formula  symmetry  case  method  remark  result  experimental value
aqueous species VO(OH)(H2O)4⁺  -  distorted octahedral geometry, doublet spin state  B3LYP-D4/C-PCM with no outer waters  -  largest harmonic wavenumber 3830 cm-1  -
one Cl atom replacing one O atom in amorphous In-Zn oxide (In:Zn atomic ratio 1:3)  -  site average, EF at the conduction-band edge, referenced to ½Cl2 and ½O2  HISS  a learned potential made the glass; not checked against measurements; some sites trap no further electrons  ΔEf (charge +1) 1.78 eV  -
As_2O≡Ga• defect near the interface of Al2O3 on cation-ended In0.5Ga0.5As(001)  -  0.5 Å into the In0.5Ga0.5As from interface 2, the lower cation-terminated (001) face of In0.5Ga0.5As against Al2O3, total charge 0, reaction: Ga• + HCl → Ga-Cl + H  DFT (r2SCAN)  one path at one site in one model; the dangling bond's spin starts on another atom; the released atom ends up bonded, not free; the products have a lower arrangement; only H's modes are counted; not checked against measurements  ZPE correction to Ea,fwd with ordinary hydrogen (protium) -0.097 eV; change in forward barrier height due to zero-point energy, deuterated -0.068 eV; zero-point energy correction to the reverse barrier for hydrogen -0.121 eV; zero-point contribution to the barrier of the back reaction with deuterium -0.085 eV; zero-point energy contribution to ΔE of reaction, with hydrogen 0.024 eV; change in reaction energy due to zero-point energy, deuterated 0.017 eV  -
dissociative attachment of a free electron to WOCl4(OH2) (gas phase, products WOCl3(OH2)⁻ and Cl)  -  -  r2SCAN-D4//ωB97X-D3(BJ)  not checked against measurements; a ground state's spin is unsure  thermodynamic energy threshold E_thr at 0 K 1.31 eV  -
L12 Al3Sc  -  palladium substituting for aluminum  DFT (r2SCAN)  not checked against measurements  lowest eigenvalue of the elastic dipole tensor (positive for lattice expansion) -2.3 eV; middle principal value of the elastic dipole tensor Pij (positive = expands the crystal) 0.1 eV; P1 (elastic dipole principal values ordered P1 ≥ P2 ≥ P3, positive for dilatation of the crystal) 0.1 eV  -
H2(a) + Cl(a) → HCl(a) + H(a) on Co(0001)  -  -  rev-vdW-DF2  not checked against measurements  reaction energy for separately adsorbed reactants and products 1.03 eV  -
O(2×2)/Ru(0001) surface with hcp-site O at 1/4 ML coverage  -  surface Ru atom (bonded to H and 9 Ru; 1.2 Å below the adsorbate-free surface's top heavy atom) beside intact adsorbed butanal, adsorption density 0.99 nm⁻²  PBEsol ΔSCF on r2SCAN+rVV10 geometries  its lab check passed, but had no case like this  Ru 3d5/2 binding energy (referenced to the Fermi level, calibrated to one measured line) 279.63 eV; Ru 3d5/2 relative binding energy (substrate line set to zero) -0.37 eV  -
pristine Mo(110)  -  C atom (bonded to 3 H and N; one of 8 alike) of intact adsorbed Zr(NMe2)4, adsorption density 0.89 nm⁻²  PBEsol ΔSCF on r2SCAN+rVV10 geometries  its lab check passed, but had no case like this  C 1s binding energy (referenced to the Fermi level, calibrated to one measured line) 285.52 eV  -
a-InGaZnO (In:Ga:Zn = 3:1:2)  -  O atom (of a hydroxyl; neighbours Ga at 1.91 Å (which has 4 O), Zn at 1.92 Å (4 O); H at 0.988 Å; 0.99 Å from the defect) at interstitial H (charge +1; as a hydroxyl; nearest metals Zn at 2.2 Å, Ga at 2.5 Å, Ga at 2.8 Å, Zn at 2.8 Å and In at 3.0 Å)  HSE06 on r2SCAN geometries  such values missed their lab check; a learned potential made the glass  electric quadrupole coupling constant C_Q of the O-17 nucleus -5.41 MHz; electric field gradient asymmetry parameter 0.33  -
isolated P⁰–La⁰ atom pair  -  lowest electronic state obtained, classical binary collision, repulsive part of the potential only, phosphorus on lanthanum at rest, incident energy in the lab frame  scalar-relativistic r2SCAN  not checked against measurements  Sn at 122 eV 167 eV Å²; Sn at 367 eV 295 eV Å²; Sn at 1223 eV 480 eV Å²; Sn at 3669 eV 692 eV Å²  -
quartz (SiO2)  P3221  arsenic substituting for silicon complexed with a hydrogen interstitial, N↑ − N↓ equivalent to 0 μB at q = +2 and 1 μB at q = +1  hybrid DFT (HSE06)  it has rearranged away from the named sites; one charge is never the lowest (negative U); the pair isn't bound at some charges; such energies were too low in their lab check  vertical transition energy for radiative electron capture, initial charge state +2 1.83 eV; vertical optical transition energy for hole ionization at q = +2 6.00 eV  -
a-Al2O3 with a surface OH coverage of 7.2 per nm²  -  reaction O-H* + MoOCl4 → O-MoOCl3* + HCl, 1.11 nm² supercell, gas pressure 10 Pa  transition-state theory on rev-vdW-DF2//r2SCAN+rVV10  this method missed its lab check on sticking probabilities; one patch of a glass that a learned potential made; other bonds change too; the slab has a lower form  base-10 logarithm of the reverse rate coefficient in s⁻¹ at 250 °C 8.3; decadic logarithm of the reaction probability per incident molecule at 250 °C 0.0  -
OH⁻-mediated Ge–Si bond scission in the SiGe model cluster GeH(SiH3)(OH)-SiH3 in water  -  associative attack at 1 molar etchant, with 3 more water molecules included explicitly  ωB97M-V/SMD//B3LYP-D4  this method missed its lab check; the change with temperature is unreliable; ωB97M-V's barriers for Ge and SiGe are far above those from measured etch rates  free energy of activation ΔG_act (80 °C, max. rise from reactants or any prior minimum) 94.5 kJ mol⁻¹; decadic logarithm of the Eyring–Polanyi rate per bond in s⁻¹ at 80 °C with etchant at 1 mol dm⁻³ -1.1  -
cubic HfN  Fm-3m  molybdenum diffusing by the vacancy mechanism, Hf-substitutional, in a pair with V_Hf, rich limits at Δμi = 0 or zero vacancy formation energy, whichever is reached first, without other compounds  optB86b-vdW on r2SCAN geometries  the same calculation in r2SCAN missed its lab check; diffusion in real samples may be far faster  Q with thermal equilibrium vacancies (Hf-rich limit) 5.88 eV; Q with thermal equilibrium vacancies (N-rich limit) 4.22 eV  -
unsupported (001) nanosheet of 3 cation layers taken from the Pbcn polymorph of TiO2 (isostructural with α-PbO2)  -  clean slab, indexed to a 4.5 × 5.5 × 4.9 Å bulk cell  one-shot HSE06 on r2SCAN+rVV10 orbitals and geometries  not checked against measurements  surface energy per unit area (mean of both faces) 1.31 J m-2  -
interstitial O near the interface of amorphous Al2O3 on amorphous InGaZnO4  -  2.3 Å into the amorphous Al2O3 from interface 1, bonded to 1 Al + 1 In + 1 O at charge +1, bonded to 2 Al + 1 In at charge -2  HISS  one site in one model; shallow levels aren't counted; includes a wider rearrangement of the stack  preferred charge state for a Fermi level at the valence band top of amorphous InGaZnO4 1 e; thermodynamically stable charge state for EF at the a-InGaZnO4 CBM -2 e  -
wz-Al0.67Sc0.33N:Ca,Si with 8.33% Ca and 8.33% Si as percentages of all cation sites  -  zero stress, one Al24Sc16Si4Ca4N48 special quasirandom structure (SQS)  r2SCAN+rVV10  -  average Bader charge of Al 2.49 e; average Bader charge of Sc 1.88 e; average Bader charge of Si 3.10 e; average Bader charge of Ca 1.42 e; average Bader charge of N -2.25 e  -
tetragonal Al3Hf  I4/mmm  Cl substituting for Hf in an off-center position, D0_22 structure  DFT (r2SCAN)  not checked against measurements  ΔEf relative to the most stable Cl site (Al-rich limit set by E_f = 0 for a native defect) 0.00 eV; ΔEf relative to the most stable Cl site (Hf-rich limit set by E_f = 0 for a native defect) 2.76 eV; formation energy relative to the most stable Cl site, at the midpoint of the chemical potential range 1.14 eV  -
an isolated pair of neutral P and As atoms  -  lowest electronic state found, classical scattering by the repulsive part of the potential, by centre-of-mass energy  scalar-relativistic ωB97M-V  not checked against measurements  diffusion cross section at 100 eV 3.41 Å²; diffusion cross section at 300 eV 1.97 Å²; diffusion cross section at 1000 eV 1.00 Å²; diffusion cross section at 3000 eV 0.468 Å²  -
EuGe2-type CaSi2  P-3m1  -  RPBE  -  lattice parameter along the a axis 3.918 Å; cell parameter along the c axis 5.015 Å  a = 3.85, c = 5.2 Å (diffraction)
an adlayer of atomic Cl on W(110)  -  1.14 nm² cell  r2SCAN+rVV10//rev-vdW-DF2  -  E_form per adsorbate (mean, 0.9 nm⁻², Cl2(g) reference) -3.14 eV; E_form per adsorbate (mean, 3.5 nm⁻², Cl2(g) reference) -3.16 eV; E_form per adsorbate (mean, 5.3 nm⁻², Cl2(g) reference) -3.10 eV; E_form per adsorbate (mean, 7.0 nm⁻², Cl2(g) reference) -2.94 eV; E_form per adsorbate (mean, 8.8 nm⁻², Cl2(g) reference) -2.83 eV; E_form per adsorbate (mean, 10.5 nm⁻², Cl2(g) reference) -2.69 eV  -
2H-MoS2  P63/mmc  carbon substituting for sulfur complexed with fluorine substituting for sulfur, 2H polytype, experimental lattice constants, charge state -1  DFT (r2SCAN)  such values missed their lab check, which had only other elements  initial-state S 2p core-level shift (CLS) in binding energy vs. pristine bulk, mean over 2 atoms 3.6 Å from the defect centre -0.41 eV; initial-state S 2p core-level shift (CLS) in binding energy vs. pristine bulk, mean over 2 atoms 3.9 Å from the defect centre -0.39 eV; initial-state ΔBE(S 2p) vs. defect-free crystal (single atom at r = 4.6 Å from defect center) -0.18 eV; initial-state ΔBE(Mo 3d) vs. defect-free crystal (single atom at r = 5.0 Å from defect center) -0.42 eV  -
W_4 cluster on 1L-WS2  -  most favorable adsorption geometry found, cluster unreacted with the surface  HSE06+D3(BJ)//r2SCAN+rVV10  the same calculation in r2SCAN+rVV10 missed its lab check; rests on an intact structure that is metastable against reacting with the surface  Eb/n relative to isolated adatoms (positive = attractive) 2.79 eV; Eb/n relative to isolated gas-phase atoms (positive = bound) 4.35 eV; dissociation energy into adsorbed 2-atom and 2-atom clusters 5.66 eV  -
TiSi  Pnma  (110) surface, outer planes as cut: Ti/Si/Si/Ti at depths of 0.0/0.4/0.7/1.1 Å, axes: 6.5 × 3.6 × 5.0 Å  r2SCAN+rVV10//rev-vdW-DF2  not checked against measurements  E_vac − EF 4.13 eV  -
Cu2O(100) with 5.6 bridging OH per nm² (a model of copper's native oxide)  -  reaction Hf(NMe2)4 → Hf(NMe2)3* + NMe2* (Hf(NMe2)4 = tetrakis(dimethylamido)hafnium) at a full inhibitor layer of ethanol (bound by EtOH + OH* → C2H5O* + H2O; 5.6 per nm²), less one molecule per cell,, 1.43 nm² cell  HSE06-D3(BJ)//r2SCAN+rVV10  not checked against measurements; an unconfirmed saddle  transition-state energy relative to the separated reactants 1.57 eV; activation energy from the adsorbed state 2.30 eV  -
porous organosilicate glass (SiCOH) with two methyl groups to three Si (modelled as Si27C18O45H54)  -  reaction Si-O + HF → Si-F + H-O of one molecule with one Si-O bond, at one 1.62 Å bond picked for a low transition state, with the attacked Si bonded to 3 O and 1 C, and the leaving O to 2 Si at an angle of 136° to the bond  r2SCAN on r2SCAN+rVV10 geometries  the same calculation in r2SCAN+rVV10 missed its lab check on reaction energies; the glass is a bond-switching model  E(product) − E(empty glass) − E(free molecule) -0.13 eV  -
orthorhombic Si2ON2  Cmc21  aluminum interstitial  DD-RSH-CAM  a lower state may be missing; the guest may have taken a host atom's site; the host's gap may be too wide; this method missed its lab check  (1+/0) level relative to the valence band maximum 5.05 eV; (1+/0) level's depth below the conduction band minimum 3.06 eV; (0/1-) level relative to the valence band maximum 5.67 eV; (0/1-) level's depth below the conduction band minimum 2.44 eV; (1-/2-) level relative to the valence band maximum 6.32 eV; (1-/2-) level's depth below the conduction band minimum 1.79 eV  -
amorphous In-Ga-Zn oxide (In:Ga:Zn = 2:1:1)  -  O atom (bonded to 2 In and 2 Zn at 2.06 to 2.16 Å), defect-free, quenched sample 2  DFT (r2SCAN)  such values missed their lab check; a learned potential made the glass  electric quadrupole coupling constant C_Q of the O-17 nucleus -2.29 MHz; electric field gradient asymmetry parameter 0.74  -
O adsorbed on free-standing single-layer GaTe  -  -  rev-vdW-DF2  -  stable charge state at midgap Fermi level 0.00 e  -
Si(100)-(2×1):H,NH2 (one of each per dimer, NH2 at the same end of every dimer in a row)  -  band of the wag of NH2 bonded to Hf and Si (one mode per cell) at the reacting site after the step N-H* + HfCl4 → N-HfCl3* + HCl, computational cell 1.2 nm² in area  r2SCAN+rVV10  not checked against measurements; this method's intensities are noisy on Si and Ge, and weak ones by twofold or more; the product may have lower forms  IIR per cell (E ⊥ surface) 22 km/mol  -
gas-phase dissociative ionization e⁻ + AlH2(NMe2) → AlH(NMe2)⁺ + H + 2 e⁻  -  -  r2SCAN-D4//ωB97X-D3(BJ)  not checked against measurements  thermodynamic energy threshold E_thr at 0 K 10.29 eV  -
molecular N2 interstitial defect in amorphous InZnO (In/Zn = 1/1)  -  at a site beside a void where it rests at charge 0 as an N2 molecule, with N bonded to In at 2.34 Å, and N bonded to In at 2.52 Å, Fermi level at the conduction band minimum, against N2 gas  hybrid DFT (HSE06)  a learned potential made the glass; not checked against measurements; without dispersion; one site in one model  ΔEf (charge 0) 1.95 eV  -